DFT results

With LDA, we obtain for hexagonal aluminum monoselenide (P63/mmc, No. 194) (remark: doubtful: it includes the strain energy of another functional's geometry) a structural energy difference relative to the R3m form of 224.7 meV atom⁻¹.

Calculations on orthorhombic molybdenum phosphide (Cmcm, No. 63) with r2SCAN yield a mean atomic volume of 14.0 Å3/atom. As measured, MoP (P-6m2) has a volume of 14.35 Å³/atom (diffraction).